Simulation summary

zirconium silicon sulfide (ZrSiS) (P4/nmm), +1.6% uniaxial strain along [100] by PET-MAD-S 1.6 (machine-learned potential) (remark: without LO-TO splitting) => highest phonon wavenumber at q = 0 (without LO–TO splitting) 322 cm⁻¹ [observed: unstrained ZrSiS (tetragonal PbFCl-type, P4/nmm): highest zone-centre phonon = 347 cm⁻¹ (single crystal, 300 K, Raman spectroscopy)]
Ba2ZrRuO6 (Fm-3m) by DFT (PBEsol) (remark: without LO-TO splitting) => highest phonon wavenumber at q = 0 (without LO–TO splitting) 771 cm⁻¹
ScSi2VO8 (I-4m2) by SevenNet-l3i5 (machine-learned potential) (remark: without LO-TO splitting) => highest phonon wavenumber at q = 0 (without LO–TO splitting) 970 cm⁻¹
hexagonal close-packed platinum by GFN1-xTB (tight binding) (remark: doubtful: it relaxed to a cell whose proportions differ from the given one's by over 8%; without LO-TO splitting) => highest phonon wavenumber at q = 0 (without LO–TO splitting) 111 cm⁻¹
B2 RuGa (Pm-3m) by MACE-MPA-0 (machine-learned potential) (remark: without LO-TO splitting) => highest phonon wavenumber at q = 0 (without LO–TO splitting) 179 cm⁻¹
HfS2, sheet, on the lattice of PtS2 by PET-OMAD-S (machine-learned potential) (remark: without LO-TO splitting) => highest phonon wavenumber at q = 0 (without LO–TO splitting) 326 cm⁻¹
SrAuSi3 (I4mm) by DFT (PBE) (remark: without LO-TO splitting) => highest phonon wavenumber at q = 0 (without LO–TO splitting) 340 cm⁻¹
RbKCl2 (P4/mmm), -2.4% uniaxial strain along [001] by DFT (PBE) (remark: without LO-TO splitting) => highest phonon wavenumber at q = 0 (without LO–TO splitting) 176 cm⁻¹
AuHgGe8 (C222) by SevenNet-l3i5 (machine-learned potential) (remark: without LO-TO splitting) => highest phonon wavenumber at q = 0 (without LO–TO splitting) 181 cm⁻¹
ordered Zr0.5Hf0.5C (R-3m), on the lattice of ZrTaC2 by PET-OMAD-S (machine-learned potential) (remark: without LO-TO splitting) => highest phonon wavenumber at q = 0 (without LO–TO splitting) 723 cm⁻¹
trigonal tellurium, -1% biaxial strain in the (0001) plane by PBEsol+D3(BJ) (remark: without LO-TO splitting) => highest phonon wavenumber at q = 0 (without LO–TO splitting) 126 cm⁻¹ [observed: unstrained Te (crystalline tellurium, P3121): highest zone-centre phonon = 142 cm⁻¹ (Raman scattering)]
GeSi3 (P-4m2) by DFT (PBEsol) (remark: without LO-TO splitting) => highest phonon wavenumber at q = 0 (without LO–TO splitting) 488 cm⁻¹ [observed: Si0.75Ge0.25 (diamond-type random alloy, Fd-3m): highest zone-centre phonon = 502 cm⁻¹ (film, 300 K, Raman scattering)]
1T-hafnium diselenide (P-3m1), -1.5% biaxial strain in the (0001) plane by optB88-vdW (remark: without LO-TO splitting) => highest phonon wavenumber at q = 0 (without LO–TO splitting) 219 cm⁻¹
Ga5AlN6 (Cm) by DFT (PBE) (remark: without LO-TO splitting) => highest phonon wavenumber at q = 0 (without LO–TO splitting) 709 cm⁻¹
calcium selenogallate (CaGa2Se4) (I-4) by PET-OMAD-S (machine-learned potential) (remark: without LO-TO splitting) => highest phonon wavenumber at q = 0 (without LO–TO splitting) 259 cm⁻¹
Mg2GeO4 (Fd-3m) by DFT (PBEsol) (remark: without LO-TO splitting) => highest phonon wavenumber at q = 0 (without LO–TO splitting) 744 cm⁻¹ [observed: highest zone-centre phonon = 777 cm⁻¹ (powder, Raman)]
silica (SiO2) (I41/amd) by DFT (PBEsol) (remark: without LO-TO splitting) => highest phonon wavenumber at q = 0 (without LO–TO splitting) 923 cm⁻¹ [observed: SiO2 (rutile (stishovite), P42/mnm): highest zone-centre phonon = 967 cm⁻¹ (Raman scattering)]
Cu2GaAlO4 (P-3m1), +1% biaxial strain in the (0001) plane by DFT (PBE) (remark: without LO-TO splitting) => highest phonon wavenumber at q = 0 (without LO–TO splitting) 741 cm⁻¹
2H-copper indium oxide (P63/mmc) by r2SCAN meta-GGA (remark: without LO-TO splitting) => highest phonon wavenumber at q = 0 (without LO–TO splitting) 724 cm⁻¹ [observed: CuInO2 (3-layer polytype, R-3m): highest zone-centre phonon = 678 cm⁻¹ (powder, Raman)]
Pd5AlI2, 2D sheet, +1.5% uniaxial strain in its plane, at right angles to a shortest lattice vector, other dimensions held by MACE-MPA-0 (machine-learned potential) (remark: without LO-TO splitting) => highest phonon wavenumber at q = 0 (without LO–TO splitting) 245 cm⁻¹
ordered AlP0.5Sb0.5 (R3m), +1% biaxial strain in the (0001) plane, other dimensions held by MACE-MPA-0 (machine-learned potential) (remark: without LO-TO splitting) => highest phonon wavenumber at q = 0 (without LO–TO splitting) 398 cm⁻¹
BaSr2Sn3O9 (P-3m1) by PET-OMat-S (machine-learned potential) (remark: without LO-TO splitting) => highest phonon wavenumber at q = 0 (without LO–TO splitting) 747 cm⁻¹
1H-CaAlSi by r2SCAN meta-GGA (remark: without LO-TO splitting) => highest phonon wavenumber at q = 0 (without LO–TO splitting) 457 cm⁻¹
LiOsPb2O6 (Fm-3m) by MACE-MPA-0 (machine-learned potential) (remark: without LO-TO splitting) => highest phonon wavenumber at q = 0 (without LO–TO splitting) 726 cm⁻¹
Al2SeS (P-6m2), -2.25% biaxial strain in the (0001) plane by PBE+D3(BJ) (remark: without LO-TO splitting) => highest phonon wavenumber at q = 0 (without LO–TO splitting) 498 cm⁻¹
CrTi6C4Al (P-6m2) by PET-OMat-S (machine-learned potential) (remark: without LO-TO splitting) => highest phonon wavenumber at q = 0 (without LO–TO splitting) 673 cm⁻¹
LaLuF6 (P2/m) by SevenNet-l3i5 (machine-learned potential) (remark: without LO-TO splitting) => highest phonon wavenumber at q = 0 (without LO–TO splitting) 448 cm⁻¹
3C-silicon carbide (F-43m), +1% uniaxial strain along [001] by MACE-MPA-0 (machine-learned potential) (remark: without LO-TO splitting) => highest phonon wavenumber at q = 0 (without LO–TO splitting) 742 cm⁻¹ [observed: unstrained SiC (3C (zinc blende), F-43m): highest zone-centre phonon = 797.5 cm⁻¹ (292 K, FTIR reflectance)]
Ge3C (P-4m2) by DFT (PBE) (remark: without LO-TO splitting) => highest phonon wavenumber at q = 0 (without LO–TO splitting) 540 cm⁻¹
Ba3ZrSn2O9 (P4/mmm) by MACE-MPA-0 (machine-learned potential) (remark: without LO-TO splitting) => highest phonon wavenumber at q = 0 (without LO–TO splitting) 657 cm⁻¹
L12 PaIr3, -1.2% biaxial strain in the (001) plane by r2SCAN meta-GGA (remark: without LO-TO splitting) => highest phonon wavenumber at q = 0 (without LO–TO splitting) 175 cm⁻¹
MgCdTi4O8 (F-43m) by MACE-MPA-0 (machine-learned potential) (remark: without LO-TO splitting) => highest phonon wavenumber at q = 0 (without LO–TO splitting) 607 cm⁻¹